DFT results

| formula | space group | case | functional | atomic volume [Å³/atom] | measured |
|---|---|---|---|---|---|
| Ti3WAl2 | P4/mmm, tetragonal | - | revTPSS | 15.8 | - |
| CO2 | Pbcn, orthorhombic | - | rVV10 | 14.2 | CO2 (Pa-3): volume 14.82 Å³/atom (150 K, diffraction) |
| Ti2WAl2 | C2/m, monoclinic | pressurized to 15 GPa | PET-OMat-S (machine-learned potential) | 14.7 | - |
| C10H12N2 | P21/c, monoclinic | pressurized to 0.5 GPa | r2SCAN+rVV10 | 8.1 | C10H12N2 (P21/c) at ambient pressure: volume 9.28 Å³/atom (298 K, diffraction) |
| K3MgZn2As3O12 | C2, monoclinic | - | SevenNet-l3i5 (machine-learned potential) | 18.0 | - |
| Hf3In2 | R-3m, rhombohedral | pressurized to 2 GPa | r²SCAN | 21.2 | - |
| Sr2TeSeS2 | Pm, monoclinic | - | r2SCAN+D3(BJ) | 28.1 | - |
| TaTiCo6 | Pmm2, orthorhombic | - | GGA-PBEsol | 11.5 | - |
| CaSbSe2F | P4/nmm, tetragonal | - | r2SCAN+D3(BJ) | 22.3 | - |
| V4GaGeC2 | P-6m2, hexagonal | - | r²SCAN | 11.8 | - |
| NbIr | P4/mmm | +2% uniaxial strain along [001] | GGA-PBEsol | 15.6 | unstrained NbIr (P4/mmm): volume 15.66 Å³/atom (diffraction) |
| SrCa2In2As4 | P1, triclinic | ordered Cm structure | PET-OMAD-S (machine-learned potential) | 27.6 | - |